At the r2SCAN level, PdCu [R-3m] shows a lattice parameter a of 4.214 angstrom, a c of 5.160 angstrom, a D_calc of 10.67 g/cm^3, an avg. NN distance rNN of 2.580 angstrom and a mean interatomic distance between palladium and its 8 nearest neighbouring atoms of 2.580 angstrom.

At the LDA level, BaPt3O6 [Cmmm] shows a theoretical E_gap of 0.00 eV.

According to TASK, AsB3N2 [P3m1] has a near-Fermi-level density of states (DOS, window half-width ≈ 0.2 eV) of 0.065 states/eV per atom.

According to SevenNet-0 (machine-learned potential), LiS2Sm [R-3m] (+3.38% shear strain between [0001] and [11-20]) has a lowest zone-center optical phonon frequency (negative if imaginary) of 66.68 cm^-1.

According to r2SCAN, BaS3Sn [R-3c] (remark: without LO-TO splitting) has a maximum zone-center phonon frequency (no LO-TO splitting) of 343 cm^-1.

According to HSE06+BSE, α-BaO8P2Zr [C2/m] has a binding energy Eb of the lowest-energy direct exciton of 1.353 eV, an E_opt (first bright exciton) of 4.987 eV and an index of refraction at 589 nm (excitons included) of 1.808.

At the PET-OMat-S (machine-learned potential) level, Al2GaInN4 [I-42m] (-1.2% biaxial strain in the (001) plane) shows an energy difference ΔE with respect to the unstrained lattice of 2.564 meV atom⁻¹ and a direction-averaged in-plane stress σip (positive for tension) of -2.888 GPa.

According to SevenNet-l3i5 (machine-learned potential), TiVW2 [P4/mmm] has a formation energy per atom of -0.13 eV atom⁻¹.

At the LDA+SOC level, Ag2AuMnS4 [I-42m] shows a theoretical E_gap of 0.00 eV.

According to r2SCAN, Mg3BN3 (magnesium boronitride) [P4/mmm] (+3% biaxial strain in the (001) plane) has a mean atomic volume of 11.1 A^3/atom. In the lab, unstrained Mg3BN3 (P63/mmc) shows a volume of 12.46 Å³/atom (diffraction).

According to SOGGA, CdF2I2Rb2 [I4/mmm] (-0.5% biaxial strain in the (001) plane) has a theoretical E_gap of 2.51 eV.

According to r2SCAN, AlCuTa [Imma] has a near-Fermi-level density of states (DOS, window half-width ≈ 0.2 eV) of 0.484 states/eV per atom.

According to PBEsol, Mg5SSe3Te2Zn [P1] has a relative permittivity εr (electronic contribution, averaged over directions) of 5.436 and a directionally averaged long-wavelength refractive index of 2.332.

According to r2SCAN+D4, AuCa [Cmcm] (remark: doubtful) has a mean Fermi speed of 5.424 10⁵ m/s.

According to r2SCAN, Ga2Se3TeZn [P1] has a formation energy per atom of -0.68 eV atom⁻¹.

At the PBEsol+DMFT level, CN5V2Zr4 [P3m1] shows a long-time d-shell moment in the paramagnet (maximum over sites) of 0.336 μ_B, a highest instantaneous on-site magnetic moment of the d electrons of 1.766 μ_B and a mass enhancement m*/m of 1.214.

At the PBEsol level, cubic aluminum monophosphide (+1.5% shear strain between [110] and [001]) shows a lowest zone-center optical phonon frequency (negative if imaginary) of 432.4 cm^-1, a relative permittivity εr (electronic contribution, averaged over directions) of 8.325 and a directionally averaged long-wavelength refractive index of 2.885. Experimentally, unstrained AlP (F-43m) has an electronic permittivity of 7.54. Experimentally, unstrained AlP (zincblende, F-43m) has a refractive index of 3 (at 500 nm).

At the r2SCANh+SOC level, Pb3CdS2Se2 [R3m] shows a theoretical E_gap of 0.94 eV.

At the PBEsol level, CCaGe [P4/nmm] shows a room-temperature resistivity of 31.7 uOhm cm.

According to PBEsol, IrO4V [Cmmm] has a mean atomic volume of 10.1 A^3/atom.

At the PBEsol level, AgGaIn2 [Cm] shows a Hill shear modulus of 13.63 GPa, a VRH-averaged elastic modulus E of 37.90 GPa, a directionally averaged bare plasma frequency of 8.014 eV, a (ρλ)_avg over directions of 9.617 10⁻¹⁶ Ω m², a polycrystalline Poisson's ratio ν (Hill average) of 0.390 and a vL (polycrystal) of 3.074 km s⁻¹.

According to r2SCAN, Co4MoTi5 [P4/mmm] (+0.75% biaxial strain in the (110) plane) has a mean atomic volume of 13.5 A^3/atom.

At the PBEsol level, CsInO2 [R3m] shows an elastic stiffness constant C13 of 36.66 GPa, an elastic stiffness constant C33 of 177.5 GPa, an elastic stiffness constant C44 of 17.17 GPa, a polycrystalline Poisson's ratio ν (Hill average) of 0.325, a vL (polycrystal) of 4.481 km s⁻¹ and a polycrystalline shear wave velocity of 2.284 km s⁻¹.

At the PET-OMAD-S (machine-learned potential) level, Pb3SnSe4 [Cmmm] shows a mean atomic volume of 27.9 A^3/atom.